Calculated properties

Task: estimate the HSE06+D3 result for ThCl₂ (P6₃/mmc).
Answer: calculated Eg 0.68 eV

Q: What does r²SCAN+D4 give for Rh₂BiSb (P2₁/m)?
A: The formation energy from the elements is -0.37 eV per atom.

Task: estimate the r²SCAN result for BaHf₆Ta₂Sb₄S₂₄ (P-1).
Answer: B0 23 GPa

Task: estimate the r²SCAN result for Ba₂AgIn₃ (Cm).
Answer: formation energy from the elements -0.53 eV per atom

Q: What does HSE give for Y₁₁W₁₂SiO₄₈ (P1)?
A: The formation energy from the elements is -2.65 eV per atom.

Task: estimate the r²SCAN result for a neutral molybdenum vacancy (V_Mo) in FeMo₃S₄ (P-1).
Answer: change in total supercell magnetisation on introducing a vacancy 0.00 μB

Task: estimate the r²SCANh result for Ba₉As₂Se₆ (Cmcm).
Answer: formation energy from the elements -2.10 eV per atom

Q: What does HSE give for ilmenite-type ZnSiO₃?
A: The atomic volume is 9.0 A^3/atom.
In the lab, ZnSiO3 (C2/c) shows a volume of 11.05 Å³/atom (diffraction).

Q: What does r²SCAN+rVV10 give for K3SnBS5 (Cm)?
A: The calculated density is 2.39 g/cm^3, the ΔE vs. competing phases is 45 meV atom⁻¹ and the E_coh is 3.81 eV per atom.

Task: estimate the GGA-PBEsol result for Rb₃Zr₂I₇ (C2/c).
Answer: atomic volume 39.6 A^3/atom

Task: estimate the HSE result for Na₂Zn₇Sn₂As₈ (P-4m2).
Answer: calculated Eg 0.47 eV

Task: estimate the r²SCAN result for Mg₂NiPt₉ (P4/mmm).
Answer: calculated density 17.35 g/cm^3, ΔE vs. competing phases 6 meV atom⁻¹, E_coh 5.38 eV per atom and density of states at the Fermi level 0.92 per eV per atom

Q: What does r²SCAN give for BaCa₂H₆ (P4/nmm)?
A: The formation energy from the elements is -0.63 eV per atom.

Q: What does HSEsol give for Hf₂Ti₉SbO₂₄ (P2)?
A: The calculated Eg is 1.65 eV.

Q: What does HSE give for Mg₂Cd₅Be₃S₁₀ (I-4)?
A: The formation energy from the elements is -1.02 eV per atom.

Task: estimate the r²SCAN result for Gd₁₆ScAl₁₅O₄₇ (P1).
Answer: total magnetic moment per atom 0.00 μB per atom

Task: estimate the r²SCAN result for BaVReO7 (P21).
Answer: calculated Eg^dir 3.44 eV

Q: What does r²SCAN give for a neutral iridium vacancy (V_Ir) in PuNi3-type YIr₃?
A: The change in total supercell magnetisation on introducing a vacancy is 0.00 μB.

Task: estimate the r²SCAN result for the (100) face of MgTiPt₂ (I4/mmm).
Answer: workfunction 4.36 eV

Q: What does HSE give for α-CuAlCl₄?
A: The atomic volume is 26.7 A^3/atom.
As measured, CuAlCl4 (Pna21) has a volume of 25.06 Å³/atom (293 K, diffraction).

Task: estimate the r²SCAN+U result for La₂MnO₄ (P4₂/ncm).
Answer: calculated Eg^dir 1.42 eV

Q: What does r²SCAN+rVV10 give for the (311) face of VTc₂Ga (Fm-3m)?
A: The surface energy σ is 2.80 J/m2.

Q: What does r²SCAN+rVV10 give for RbY₂₁Ni₁₄Si₁₄Cl₁₄ (P-6)?
A: The shear modulus is 16 GPa and the Young's modulus (Y) is 39 GPa.

Q: What does a search for surface states (r²SCAN) give for Ba₂As₂O₇ (Pnma)?
A: The calculated extent of unoccupied surface states into the band gap is 0.00 eV, the calculated intrusion of filled surface bands into the bulk gap is 0.00 eV and the calculated total extent of surface states into the band gap is 0.00 eV.

Q: What does r²SCAN give for Pd₃₀Rh₆Te₂₃ (P1)?
A: The calculated Eg is 0.00 eV.

Q: What does r²SCAN, Reuss's bound at 300 K give for Lu₂RuAl (P4/mmm)?
A: The Reuss bulk modulus KR at 300 K (r2SCAN) is 91.5 GPa.

Task: estimate the r²SCAN result for Ba₅Hf₂S₁₁ (P-1).
Answer: atomic volume 27.8 A^3/atom

Q: What does r²SCAN+U give for the (011) surface of Fe3(BO3)2 (Pnnm) (on: cation)?
A: The E_ads(H₂O) on a metal or metalloid ion is -0.71 eV, the E_ads(NH₃) on a metal or metalloid ion is -0.83 eV and the adsorption energy difference (H₂O minus NH₃) at a metal or metalloid cation site is 0.12 eV.

Task: estimate the HSE result for CdSc₂Te₄ (Fd-3m).
Answer: calculated Eg^dir 0.52 eV and calculated SOC-corrected band gap 0.20 eV

Task: estimate the LDA result for the (0001) face of Cu₂Te (P-3m1).
Answer: surface energy σ 0.15 J/m2

Q: What does r²SCAN give for NbFeSn (P-62m)?
A: The atomic volume is 16.7 A^3/atom.

Q: What does r²SCAN+D4 give for VSbO4 (P-1)?
A: The calculated Eg^dir is 2.65 eV.